Computed values

| Compound | Symmetry | Method | Remark | Result | measured |
|---|---|---|---|---|---|
| rocksalt sodium fluoride | No. 225 | hybrid DFT (HSE06) | - | a-axis length 4.637 Å | a = 4.62 Å (298 K, x-ray diffraction) |
| TbMnO3 | Pnma | r2SCAN+D4 | without LO-TO splitting | highest-frequency Γ mode without LO–TO splitting 653 cm^-1 | highest zone-centre phonon 644.4 cm⁻¹ (orthorhombic perovskite, single crystal, 300 K, far-infrared reflectivity) |
| L12 Mn3Ir | Pm-3m | MS2 | - | net magnetic moment μ 0.36 μ_B/atom | - |
| indium(III) antimonide-I | - | MS2 | - | C33 59.9 GPa; C44 27.3 GPa; C66 27.3 GPa | C44 31.32 GPa (single crystal, 0 K, ultrasonic pulses) |
| mullite-type Bi2Ga4O9 | - | vdW-DF2 | - | theoretical minimum direct band gap 2.66 eV | band gap 2.75 eV (powder) |
| chalcopyrite zinc silicon arsenide | No. 122 | B3LYP | - | cell volume per atom 22.6 Å^3/atom | - |
| hexagonal cesium manganese tribromide | No. 194 | LAK | - | bulk modulus B 19 GPa | - |
| coloradoite (mercuric telluride) | - | vdW-DF-cx | - | a-axis length 6.538 Å | a = 6.463 Å (zincblende, 300 K) |